Simulation summary

Task: estimate the MS2 result for zinc-blende beryllium telluride.
Answer: bulk modulus 62 GPa
Measurements on it find a bulk modulus of 66.8 GPa (zinc blende (B3), powder, 300 K).

Q: What does HSE give for forsterite (Mg2SiO4) [Pnma]?
A: The bulk modulus is 130 GPa.
In experiments on it, the bulk modulus is 128 GPa (olivine, ambient-pressure elasticity measurements).

Task: estimate the HSE result for hcp Zn [P63/mmc].
Answer: bulk modulus 67 GPa
When Zn (P63/mmc) is measured, the bulk modulus is 72 GPa (293 K).

Q: What does rev-vdW-DF2 give for CsCl-type ammonium chloride [P-43m, No. 215]?
A: The bulk modulus is 26 GPa.
Experimentally, NH4Cl (solid, Pm-3m) has a bulk modulus of 17 GPa (single crystal, 250 K, single-crystal elastic constants).

Q: What does optB86b-vdW, Reuss's bound, as under hydrostatic pressure give for dolomite (calcium magnesium dicarbonate)?
A: The bulk modulus is 91 GPa.
When it is measured, the bulk modulus is 94.9 GPa (dolomite, ordered, single crystal, ultrasonic).

Q: What does r²SCAN give for YCu2 [Imma]?
A: The bulk modulus is 87 GPa.

Task: estimate the BLYP result for rock-salt TiN [Fm-3m].
Answer: bulk modulus 258 GPa
Experiment gives it a bulk modulus of 325 GPa (cubic).

Task: estimate the r2SCAN+D4 result for rhombohedral Bi2Te3 [R-3m].
Answer: bulk modulus 26 GPa
Experiment gives Bi2Te3 (R-3m) a bulk modulus of 28.1 GPa (powder, equation-of-state fit below 3.2 GPa).

Task: estimate the MS2 result for rock-salt potassium iodide.
Answer: bulk modulus 12 GPa
Experiment gives KI (Fm-3m) a bulk modulus of 12.2 GPa (adiabatic).

Q: What does B3LYP give for Ti2CS [P63/mmc]?
A: The bulk modulus is 180 GPa.
In the lab, it shows a bulk modulus of 140 GPa (hexagonal MAX phase, polycrystal, 298 K, sound velocities).

Task: estimate the BLYP result for hafnium tin carbide MAX phase.
Answer: bulk modulus 123 GPa
Experimentally, it has a bulk modulus of 169 GPa (211 MAX phase, hexagonal, powder, 300 K, high-pressure energy-dispersive XRD in DAC).

Q: What does r2SCAN+D4 give for rock-salt KCl [Fm-3m]?
A: The bulk modulus is 20 GPa.
When KCl (Fm-3m) is measured, the bulk modulus is 17.4 GPa (ultrasonic).

Q: What does rVV10 give for MgIn₂S₄ (magnesium thioindate) [Imma, No. 74]?
A: The bulk modulus is 66 GPa.

Task: estimate the GGA-PBE result for cubic Laves phase CaAl₂.
Answer: bulk modulus 56 GPa
Measurements on CaAl2 (Fd-3m) find a bulk modulus of 47 GPa.

Q: What does vdW-DF-cx give for rock-salt hafnium(III) nitride?
A: The bulk modulus is 291 GPa.
As measured, it has a bulk modulus of 260 GPa.

Q: What does AM05 give for MnB₄ (manganese tetraboride) [P2₁/c, No. 14]?
A: The bulk modulus is 293 GPa.
In the lab, it shows a bulk modulus of 254 GPa (monoclinic, Peierls-distorted, synchrotron powder X-ray diffraction in diamond anvil cell).

Q: What does HSE06+D3 give for alpha-Mg3Bi2 [P-3m1]?
A: The bulk modulus is 48 GPa.
As measured, it has a bulk modulus of 37 GPa (trigonal CaAl2Si2-type, 300 K, equation of state fit to powder XRD).

Q: What does RPA give for Ca(OH)2 [P-3m1] (on the r2SCAN+rVV10 structure) (remark: Reuss's bound; only a stand-in for this quantity)?
A: The bulk modulus is 30 GPa.
Experimentally, it has a bulk modulus of 32.2 GPa (single crystal, Brillouin scattering).

Q: What does r2SCANh give for cubic strontium difluoride?
A: The bulk modulus is 75 GPa.
As measured, it has a bulk modulus of 69.1 GPa (isothermal, piston-cylinder compression).

Task: estimate the r2SCAN+rVV10 result for α-hafnium metal.
Answer: bulk modulus 113 GPa
Measurements on Hf (P63/mmc) find a bulk modulus of 109 GPa (300 K).

Task: estimate the BEEF-vdW result for cubic FeV₂O₄.
Answer: bulk modulus 174 GPa

Task: estimate the PBEsol, Reuss's bound at 300 K, on the crystal relaxed again in that result for CuAl2-type Zr₂Ni.
Answer: bulk modulus 124 GPa
In experiments on Zr2Ni (I4/mcm), the bulk modulus is 119 GPa (CuAl2 type (C16), extrapolated to 0 K).

Q: What does LDA give for h-holmium manganite?
A: The bulk modulus is 185 GPa.

Task: estimate the GGA-PBEsol result for galaxite (manganese(II) aluminate).
Answer: bulk modulus 191 GPa
Measurements on MnAl2O4 (Fd-3m) find a bulk modulus of 200 GPa (single crystal, Brillouin scattering).

Task: estimate the r²SCAN result for HfGeO4 [I41/a].
Answer: bulk modulus 243 GPa
Experimentally, it has a bulk modulus of 242 GPa.

Q: What does r2SCAN+D4, Reuss's bound, as under hydrostatic pressure give for CeRhAs [Pnma, No. 62]?
A: The bulk modulus is 94 GPa.
When it is measured, the bulk modulus is 70 GPa (250 K, synchrotron powder XRD in a diamond anvil cell to 2.5 GPa).

Task: estimate the GGA-PBE result for BIBO (BIBO) (remark: it relaxed far from the starting structure).
Answer: bulk modulus 48 GPa
Measurements on it find a bulk modulus of 38 GPa (high-pressure powder XRD).

Q: What does vdW-DF3-opt2, Reuss's bound, as under hydrostatic pressure give for rhombohedral arsenic?
A: The bulk modulus is 40 GPa.
As measured, it has a bulk modulus of 59 GPa.

Q: What does HSE give for ThMn12-type titanium dodecaberyllide?
A: The bulk modulus is 131 GPa.
In experiments on it, the bulk modulus is 136 GPa (ceramic, ultrasonic velocity).

Task: estimate the r2SCAN+D4 result for cubic potassium metaniobate.
Answer: bulk modulus 197 GPa
When KNbO3 (orthorhombic, Amm2) is measured, the bulk modulus is 143 GPa (300 K, isothermal, Murnaghan fit up to 12 GPa, X-ray diffraction under pressure).

Q: What does RPA give for rhombohedral LaAlO3 [R-3c] (on the r2SCAN structure)?
A: The bulk modulus is 199 GPa.
Measurements on it find a bulk modulus of 177 GPa (rhombohedral perovskite, XRD).

Task: estimate the r²SCAN result for filled skutterudite CeFe₄P₁₂.
Answer: bulk modulus 172 GPa
Experimentally, CeFe4P12 (Im-3) has a bulk modulus of 162 GPa (filled skutterudite, high-pressure X-ray diffraction).